Simulation summary

YAlO3 (R-3c, rhombohedral) by PW91 → computed minimum direct band gap 5.171 eV
GeSi3O8 (C2, monoclinic), +1.6% uniaxial deformation along [010] by r2SCAN → longest O bond length in the first coordination shell 1.739 angstrom, average transverse strain 0.001 %
InI, sheet by LDA → E_vac − E_VBM 5.17 eV
In2O (Pn-3m, cubic) by WC → volume per atom 21.0 Å³ per atom
Sn2SbS2I3 (Cmcm, orthorhombic), ε_biax = +3% in the (010) plane by rev-vdW-DF2 → volume per atom 31.3 Å³ per atom
ZrTiV4Si12 (P2, monoclinic) by PBE → density of states N(E) averaged over approximately EF ± 0.4 eV 0.365 states/eV per atom
PtPd3Si4 (R3, rhombohedral), cell parameters taken from PtNi3Si4 by AM05 → density of states N(E) averaged over approximately EF ± 0.2 eV 0.350 states/eV per atom
Cs2GeI6 (Fm-3m), -3.6% uniaxial strain along [110] by r2SCAN → elastic strain energy 3.072 meV per atom, applied uniaxial stress (σ > 0 for tension) -0.709 GPa
InGaSe2 (P-3m1, trigonal), ε_biax = +1.2% in the (0001) plane by PBE+D3(BJ) → elastic strain energy 1.975 meV per atom, average in-plane stress (σxx + σyy)/2 (tensile > 0) 1.021 GPa
2H-AlN by PBEsol → incompressibility 202 GPa; vs experimental value: bulk modulus = 200 GPa (polycrystal, ultrasonic)
Ir2Pt2GeSi3 (Pm, monoclinic), +2% uniaxial deformation along [100] by PBEsol → volume per atom 14.9 Å³ per atom
WMoTe4 (P-6m2, hexagonal) by GLLB-SC → conduction-band effective mass 0.47 m_e
Cr4AlPbC2 (P-6m2) by PET-OMat-S (machine-learned potential) → incompressibility 123 GPa
SnGePCl, two-dimensional crystal, under an in-plane biaxial strain of +1.5% by rev-vdW-DF2 → CBM depth below vacuum 4.71 eV
monoclinic InSe (C2/m), at 1.5 GPa by PBE+D3(BJ) → softest optical mode frequency at q = 0 (negative if unstable) 40.64 cm-1
baddeleyite-type TiO2 (P21/c, monoclinic) by PBEsol → volume per atom 9.6 Å³ per atom; vs experimental value: volume = 8.68 Å³/atom (diffraction)
SnSiO4 (I-4, tetragonal) by HSE06@PBE → computed bandgap 5.08 eV
Ga3As2Sb (Cm), +1.6% uniaxial strain along [001], other dimensions held by PET-OMat-S (machine-learned potential) → elastic strain energy 2.071 meV per atom, applied uniaxial stress (σ > 0 for tension) 1.588 GPa
Y3AlO6 (R3) by MACE-MPA-0 (machine-learned potential) → Hill shear modulus 68.28 GPa, VRH-averaged elastic modulus E 177.9 GPa, single-crystal elastic constant C11 277.1 GPa, single-crystal elastic constant C12 136.6 GPa, single-crystal elastic constant C13 92.48 GPa, single-crystal elastic constant C33 194.4 GPa
PtNi3 (Cmmm, orthorhombic) by PW91 → density of states N(E) averaged over approximately EF ± 0.2 eV 1.600 states/eV per atom, degree of spin polarisation around EF -73.30 %, largest single-site spin moment (m_max) 0.771 Bohr magnetons
Bi2Te2S (R-3m, rhombohedral) by PBE+D3(BJ) → volume per atom 30.6 Å³ per atom; vs experimental value: volume = 32.29 Å³/atom (diffraction)
m-ZrO2, -1.5% uniaxial deformation along [010] by PBEsol → elastic strain energy 1.870 meV per atom, applied uniaxial stress (σ > 0 for tension) -3.271 GPa
Bi2Sb4Te9 (P-3m1), -4.5% biaxial strain in the (0001) plane by PBE+D3 (remark: doubtful: the gap is so narrow that the bands may be crossed or inverted) → computed minimum direct band gap 0.495 eV
In3NSb2 (P3m1) by PBE → density of states N(E) averaged over approximately EF ± 0.2 eV 0.257 states/eV per atom
SrNb2C2 (P2/m, monoclinic), ε_biax = -2% in the (010) plane by SevenNet-l3i5 (machine-learned potential) → volume per atom 17.5 Å³ per atom
vysotskite (PdS) (P42/m), at 6 GPa by r2SCAN → volume per atom 16.6 Å³ per atom; vs experimental value: PdS (P42/m) at ambient pressure: volume = 17.07 Å³/atom (diffraction)
ScInAl2N4 (I-4, tetragonal), -3% (001) biaxial strain, out-of-plane dimension fixed by LDA → computed bandgap 3.02 eV
Ta2NiSe5, two-dimensional crystal by PBEsol → computed bandgap 0.00 eV
w-BN, -2.25% (0001) biaxial strain, out-of-plane dimension fixed by GW (G0W0 from PBEsol) → computed bandgap 6.54 eV; vs experimental value: unstrained BN (hexagonal, P63/mmc): band gap = 5.96 eV (indirect)
BaPbSn2O6 (P4/mmm, tetragonal) by MACE-MPA-0 (machine-learned potential) → Hill shear modulus 79.00 GPa, VRH-averaged elastic modulus E 198.8 GPa, single-crystal elastic constant C11 241.8 GPa, single-crystal elastic constant C12 85.85 GPa, single-crystal elastic constant C13 82.47 GPa, single-crystal elastic constant C33 248.3 GPa
In4GaNSb4 (Cm, monoclinic) by r2SCAN → density of states N(E) averaged over approximately EF ± 0.2 eV 0.082 states/eV per atom
Cu2MnSiO4 (Pc, monoclinic) by PBE+U → total magnetic moment per atom 0.62 μB/atom